When YAlO3 (yttrium orthoaluminate) (Imma, orthorhombic) (+0.75% uniaxial deformation along [001]) is calculated with PBEsol, the mean atomic volume is 10 Å³/atom. Measurements on unstrained YAlO3 (P63/mmc) find a volume of 12.34 Å³/atom (diffraction).
When CoNiSi4 (R-3m, rhombohedral) is calculated with LDA (remark: doubtful: it includes the strain energy of another functional's geometry), the heat of formation is -0.6 eV/atom.
We ran PBE on SiSn (Fm-3m, cubic) (remark: doubtful: it includes the strain energy of another functional's geometry) and found that its relative energy vs. the Pmm2 polymorph is 185.2 meV per atom.
When Nb4CN3 (P3m1, trigonal) (-0.75% equibiaxial strain in (0001)) is calculated with PBE, the mean atomic volume is 13 Å³/atom.
When Li2TaNbO6 (C2, monoclinic) is calculated with SevenNet-0 (machine-learned potential), the wavenumber of the lowest-lying optical phonon at the Brillouin zone centre (negative if imaginary) is 26.66 1/cm.
When C14 TiMn2 (-2% equibiaxial strain in (0001)) is calculated with PBEsol, the lattice parameter a is 4.579 Å, the unit cell dimension c is 7.877 Å, the mass per unit volume is 7.325 g cm⁻³, the nearest-neighbor distance averaged over all atoms is 2.407 Å, the min. Ti–1NN distance is 2.691 Å and the d_max from Ti to its first coordination shell is 2.937 Å. Experimentally, unstrained TiMn2 (MgZn2 type (C14), P63/mmc) has a = 4.81, c = 7.88 Å.
When NiCO3 (R-3c) is calculated with r2SCAN (remark: not the ground state), the mass per unit volume is 4.422 g cm⁻³, the nearest-neighbor distance averaged over all atoms is 1.444 Å, the lattice parameter a is 4.598 Å, the unit cell dimension c is 14.61 Å and the mean distance between the nickel site and the 6 closest atoms is 2.065 Å. In experiments on it, the density is 4.39 g/cm³ (anhydrous) and a = 4.608, c = 14.805 Å (calcite type).
We ran PET-OMat-S (machine-learned potential) on Ni3Au3Sn2 (R-3m) (-1.5% biaxial strain in the (11-20) plane) and found that its energy difference ΔE with respect to the unstrained lattice is 2.289 meV per atom and its mean in-plane stress σ∥ (positive = tensile) is -1.504 GPa.
When CdGeSTe (R3m) is calculated with PBEsol, the heat of formation is -0.3 eV/atom.
We ran LDA on an atomically thin sheet of GeS (germanium monosulfide) (uniaxial strain εyy = -0.8%, y in-plane and ⊥ shortest lattice vector) and found that its ionisation energy is 5.0 eV.
We ran PBE on Pb3Ti2SnO9 (Cm, monoclinic) (-2% uniaxial deformation along [001]) and found that its lattice parameter a is 11.15 Å, its unit cell dimension b is 5.500 Å, its unit cell dimension c is 7.177 Å, its mass per unit volume is 7.533 g cm⁻³, its nearest-neighbor distance averaged over all atoms is 2.021 Å and its min. Ti–1NN distance is 1.737 Å.
When LaY3N4 (Cmmm, orthorhombic) (+2% equibiaxial strain in (001)) is calculated with r2SCAN0, the calculated energy band gap is 2.0 eV.
When Ge3Si3N8 (Imm2, orthorhombic) (-2.25% equibiaxial strain in (001)) is calculated with PBEsol, the mean atomic volume is 9 Å³/atom.
We ran PBE on Fe2Co7Ni (P3m1, trigonal) (+1.5% equibiaxial strain in (0001)) and found that its DOS near EF (about ±0.2 eV) is 1.051 states/eV per atom, its spin polarisation of the electronic states near the Fermi level is -66.90 %, its largest local spin magnetic moment μ_spin is 2.443 μB, its energy difference ΔE with respect to the unstrained lattice is 6.199 meV per atom and its mean in-plane stress σ∥ (positive = tensile) is 5.869 GPa.
When TaNbW2 (F-43m, cubic) is calculated with rev-vdW-DF2 (remark: without LO-TO splitting), the highest Γ-point phonon frequency is 235 1/cm.
When an atomically thin sheet of Sn3PbO4 (uniaxial strain εyy = -1.6%, y in-plane and ⊥ shortest lattice vector) is calculated with PBEsol, the wavenumber of the lowest-lying optical phonon at the Brillouin zone centre (negative if imaginary) is 47.35 1/cm.
We ran r2SCAN on Cu4VMn3O8 (C2/m, monoclinic) and found that its largest local spin magnetic moment μ_spin is 4.370 μB.
We ran LDA on HfZrV2Si4 (Pm, monoclinic) (constrained to the HfZrTi2Si4 lattice) and found that its nearest-neighbor distance averaged over all atoms is 2.504 Å and its mean distance between the vanadium site and the 7 closest atoms is 2.560 Å.
When Sr2PbTiO6 (I4/m) is calculated with rSCAN (remark: doubtful), the harmonic average of the effective mass of holes over crystal directions is 2.318 m_0.
We ran r2SCAN on Ga5AlN6 (R3, rhombohedral) (-2.4% equibiaxial strain in (0001)) and found that its mean atomic volume is 11 Å³/atom.
When CuLi2Sn (Fm-3m) is calculated with PBE, the heat of formation is -0.2 eV/atom.
We ran r2SCAN on In6P5As (C222, orthorhombic) and found that its lattice parameter a is 5.939 Å, its unit cell dimension b is 17.81 Å, its unit cell dimension c is 5.939 Å, its mass per unit volume is 4.857 g cm⁻³, its nearest-neighbor distance averaged over all atoms is 2.564 Å and its min. In–1NN distance is 2.558 Å.
When TiTaW2N4 (P3m1, trigonal) (at 4.5 GPa) is calculated with PBE, the relative change in volume ΔV/V0 is -1.809 %.
When rocksalt chromium nitride (Fm-3m, cubic) (-2% uniaxial deformation along [111]) is calculated with r2SCAN (remark: not the ground state; doubtful: the average over energy may be far from the value at the Fermi level itself, and can even change the other way), the DOS near EF (about ±0.2 eV) is 0.393 states/eV per atom.